Computed values

1. beta-TaNO [#14]: DFT (r2SCAN) atomic volume 11 Å³ per atom; vs observed: volume = 10.76 Å³/atom (diffraction)
2. PtCoO2 [R-3m]: DFT (r2SCAN) atomic volume 10 Å³ per atom